DFT results

Experiment gives CsUF6 (R-3) a formation enthalpy of -2739 kJ/mol, or -3.549 eV/atom (298.15 K, solution calorimetry). According to r²SCAN+U, rhombohedral cesium hexafluorouranate(V) (R-3) has a heat of formation of -3.68 eV per atom.
At the r²SCAN+rVV10 level, monoclinic TlZnSnBr5 (C2/c) shows a principal component of the electric field gradient at the tin site of -8.99 ×10²¹ V/m² and an asymmetry parameter of the electric field gradient at Sn of 0.14.
According to DFT (r2SCAN), Sr2Au3Zn6 (P-62m) has an interband ε2 at 0.5 eV of 115, an interband ε2 at 0.75 eV of 71, an interband ε2 at 1 eV of 39, an interband ε2 at 1.25 eV of 25, an interband ε2 at 1.5 eV of 23 and an interband ε2 at 2 eV of 15.
According to DFT (r2SCAN), tetragonal Mg4NiCu3 (P4/mmm) has a C_abs/V of a small sphere in water (400–700 nm) of 14 μm²/μm³ and a C_abs/V of a small sphere in water (700–1350 nm) of 3.9 μm²/μm³.